Calculated properties

Ge7Si5 (space group C2)
functional: GFN1-xTB (tight binding)
min. optical phonon freq. at Γ (imag. as negative): 67.77 cm^-1

ordered W$_{0.5}$Mo$_{0.5}$O$_{3}$ (space group No. 35)
functional: DFT-LDA
theoretical direct band gap: 1.060 eV

Ti3AlB (space group Pm-3m), -1.2% uniaxial strain along [110]
functional: MS2
electronic density of states near the Fermi level (within about 0.2 eV): 0.567 states/eV per atom

NaSbF$_{6}$ (space group No. 225), uniaxial strain ∥ [110]: +1.6%
functional: r2SCAN meta-GGA
m$_{e}$*: 0.95 mₑ

WS$_{2}$, free-standing 2D crystal
functional: DFT-LDA
electron affinity χ: 4.01 eV

KNaNiF$_{4}$ (space group No. 107), +2% [110] uniaxial strain, lateral dimensions fixed
functional: DFT (PBEsol)
magnetic moment per atom: 0.29 Bohr magnetons per atom

TiVO$_{4}$ (space group No. 119), uniaxial strain ∥ [001]: -3.6%
functional: DFT (PBE)
average transverse strain: 0.959 %

CdZnS2 (space group P3m1), on the lattice of CdZnSe2
functional: rev-vdW-DF2
theoretical direct band gap: 0.773 eV

InN (space group No. 194)
functional: PET-OMAD-S (machine-learned potential)
mean atomic volume: 13.0 Å³ per atom
expt.: InN (P63mc): volume = 15.39 Å³/atom (diffraction)

HfNbN2 (space group P-6m2)
functional: DFT (PBE)
mean atomic volume: 13.1 Å³ per atom

SbSI (space group No. 62)
functional: DFT-LDA
remark: doubtful
hole effective mass m$_{h}$* harmonically averaged over directions: 0.560 mₑ

Ge$_{5}$C$_{7}$ (space group No. 8)
functional: DFT (PBEsol)
E$_{form}$: 0.80 eV atom⁻¹

ordered AlTe$_{0.5}$Se$_{0.5}$ (space group No. 69)
functional: MACE-MPA-0 (machine-learned potential)
mean atomic volume: 26.5 Å³ per atom

NaBeSb (space group P63/mmc), -2.4% biaxial strain in the (0001) plane
functional: r2SCAN meta-GGA
theoretical band gap: 1.02 eV

WReS$_{3}$Te (space group No. 156)
functional: vdW-DF-C09
remark: doubtful: it includes the strain energy of another functional's geometry
E$_{form}$: -0.55 eV atom⁻¹

Bi2RuAlO6 (space group C2/m), at 3 GPa
functional: DFT (PBEsol)
remark: doubtful
magnetic moment per atom: 0.07 Bohr magnetons per atom